Task: estimate the PET-OMat-S (machine-learned potential) result for rhombohedral Na<sub>2</sub>BiSbO<sub>6</sub> [R3].
Answer: volume 14 Å³/atom

Task: estimate the DFT (PBE) result for ScTaInC [P-6m2] (P-6m2 order with 0% unlike pairs).
Answer: volume 17 Å³/atom

Q: What does r2SCAN+D3(BJ) give for zinc-blende AlAs [F-43m]?
A: The volume is 23 Å³/atom.
Experiment gives it a volume of 22.67 Å³/atom (diffraction).

Q: What does EAM (force field) give for hexagonal MoNi [P-6m2]?
A: The volume is 14 Å³/atom.

Q: What does MACE-MPA-0 (machine-learned potential) give for monoclinic PtNi<sub>5</sub>Ge<sub>2</sub>Si<sub>4</sub> [Pm] ((010) plane strained biaxially by +3%)?
A: The volume is 13 Å³/atom.

Q: What does DFT (PBEsol) give for trigonal AgCu [P3m1] ((11-20) plane strained biaxially by -1.5%)?
A: The volume is 14 Å³/atom.

Q: What does DFT (PBEsol) give for BSb [F-43m]?
A: The volume is 18 Å³/atom.

Q: What does EAM (force field) give for B2 CuZr ((111) plane strained biaxially by +1%)?
A: The volume is 17 Å³/atom.

Task: estimate the DFT (PBE) result for Ba2FeNbO6 [P4/mmm].
Answer: volume 14 Å³/atom

Task: estimate the DFT (PBEsol) result for orthorhombic CsCu<sub>2</sub>Cl<sub>3</sub> [Cmcm].
Answer: volume 25 Å³/atom
When CsCu2Cl3 (Cmcm) is measured, the volume is 26.32 Å³/atom (diffraction).

Q: What does PBE+D3(BJ) give for hexagonal ordered Hg<sub>0.5</sub>Zn<sub>0.5</sub>S [P6<sub>3</sub>mc] (under uniaxial strain of +2.25% in the [1-100] direction)?
A: The volume is 22 Å³/atom.

Q: What does DFT (PBEsol) give for SnGeO4 [P2/c] (-1.2% biaxial strain in the (100) plane)?
A: The volume is 10 Å³/atom.

Task: estimate the PET-MAD-S 1.6 (machine-learned potential) result for tetragonal YSc<sub>2</sub>N<sub>3</sub> [P4/mmm] ((100) plane strained biaxially by +1.5%).
Answer: volume 13 Å³/atom

Task: estimate the PET-OMat-S+D3(BJ) (machine-learned potential) result for hexagonal PbSi<sub>4</sub>C<sub>7</sub> [P-6] (under uniaxial strain of +1.5% in the [1-100] direction).
Answer: volume 13 Å³/atom

Q: What does MACE-MPA-0 (machine-learned potential) give for Hf2VRu [P4/mmm]?
A: The volume is 18 Å³/atom.

Task: estimate the DFT (r2SCAN) result for trigonal ordered Ge<sub>0.25</sub>Si<sub>0.75</sub>C [P3m1] ((0001) plane strained biaxially by -1.5%).
Answer: volume 10 Å³/atom

Q: What does PET-OMAD-S+D3(BJ) (machine-learned potential) give for monoclinic BiSbSe<sub>3</sub> [P2<sub>1</sub>/m]?
A: The volume is 26 Å³/atom.

Q: What does DFT (PBEsol) give for YAlN2 [R-3m]?
A: The volume is 11 Å³/atom.

Task: estimate the RPBE result for Pb3Zn3SSe5 [P3m1].
Answer: volume 31 Å³/atom

Task: estimate the PBE+D3(BJ) result for trigonal ordered In<sub>0.25</sub>Ga<sub>0.75</sub>Te<sub>0.5</sub>Se<sub>0.5</sub> [P3m1].
Answer: volume 28 Å³/atom

Q: What does r2SCAN+rVV10 give for cubic AlVO<sub>3</sub> [Pm-3m]?
A: The volume is 9 Å³/atom.

Q: What does DFT (PBEsol) give for Fe3O4 [Fd-3m] (+1.6% biaxial strain in the (110) plane) (remark: not the ground state)?
A: The volume is 9 Å³/atom.
In the lab, unstrained Fe3O4 (Fd-3m) shows a volume of 10.56 Å³/atom (diffraction).

Task: estimate the SevenNet-0 (machine-learned potential) result for rhombohedral Zr<sub>2</sub>Ti<sub>2</sub>VN<sub>5</sub> [R-3m].
Answer: volume 11 Å³/atom

Q: What does DFT (PBE) give for rutile niobium dioxide (at 2 GPa)?
A: The volume is 12 Å³/atom.
When NbO2 (I41/a) at ambient pressure is measured, the volume is 11.71 Å³/atom (diffraction).